DFT results

Formula	Symmetry	lab value	Theory	Result
orthorhombic silver selenide (Ag2Se)	Pbcm	Ag2Se (P212121): band gap 0.2 eV (polycrystal)	r2SCAN+D4	calculated direct band gap 1.22 eV
orthorhombic Bi2Ca2Sr	Pnma	-	r2SCANh	calculated direct band gap 1.01 eV; mass density 5.37 g/cm^3; formation energy with respect to competing phases 52 meV per atom
monoclinic F4MnPd	P2_1/c	-	r2SCAN+U	calculated direct band gap 1.19 eV
orthorhombic Ce2O6Ti	Ccce	-	r²SCAN	calculated direct band gap 1.85 eV
rhombohedral LaO6Ra2Ta	R3	-	r2SCANh	calculated direct band gap 5.05 eV; mass density 8.19 g/cm^3; formation energy with respect to competing phases 152 meV per atom
Cs3SrBr5	C2/c	-	HSE	calculated direct band gap 5.46 eV
chalcopyrite AgInS2	I-42d	band gap 1.87 eV (chalcopyrite, 300 K)	r2SCAN+rVV10	calculated direct band gap 0.78 eV
rhombohedral lithium iodide (LiI)	R-3	LiI (Fm-3m): band gap 6.4 eV, density 4.08 g/cm³ (theoretical density)	HSE	calculated direct band gap 5.58 eV; mass density 2.51 g/cm^3; formation energy with respect to competing phases 40 meV per atom
monoclinic Cl8CrCs4Hg	C2/m	-	r2SCAN+U	calculated direct band gap 1.13 eV
cubic INbSe	F-43m	-	HSE	calculated direct band gap 1.22 eV
hexagonal lutetium oxysulfide (Lu2O2S)	P6_3/mmc	Lu2O2S (P-3m1): band gap 4.48 eV (powder, diffuse reflectance)	HSE	calculated direct band gap 4.04 eV
NaBaCrH6	F-43m	-	r²SCAN	calculated direct band gap 3.21 eV
rhombohedral bismuth orthoborate (BiBO3)	R3m	-	HSE	calculated direct band gap 4.65 eV
tetragonal perovskite bismuth cobaltite	-	-	HSE	calculated direct band gap 3.21 eV
orthorhombic selenium dibromide (SeBr2)	Pbcn	-	r2SCAN+D4	calculated direct band gap 1.42 eV
orthorhombic BaBrO2Tl	Cmcm	-	HSE	calculated direct band gap 2.41 eV; mass density 6.01 g/cm^3; formation energy with respect to competing phases 69 meV per atom
monoclinic copper hydroxyfluoride (Cu(OH)F)	P2_1/c	-	r2SCANh	calculated direct band gap 2.86 eV; mass density 4.61 g/cm^3
tetragonal BiFPbS2	P4/nmm	-	HSE	calculated direct band gap 1.47 eV
FeOCl-type titanium nitride bromide	-	-	r²SCAN	calculated direct band gap 0.90 eV
orthorhombic BeCdTe2	Pna2_1	-	HSE	calculated direct band gap 2.68 eV
tetragonal F6HfNaRb	P4/nmm	-	HSE	calculated direct band gap 9.36 eV
Ca4LaO(BO3)3	Cm	-	HSE	calculated direct band gap 6.06 eV
triclinic Br6Cu2Sn	P-1	-	HSE	calculated direct band gap 1.18 eV
monoclinic gallium tantalate (GaTaO4)	Pc	GaTaO4 (P2/c): band gap 4.61 eV (powder, diffuse reflectance)	HSEsol	calculated direct band gap 4.89 eV; calculated band gap including spin-orbit coupling 4.89 eV; mass density 8.74 g/cm^3; formation energy with respect to competing phases 22 meV per atom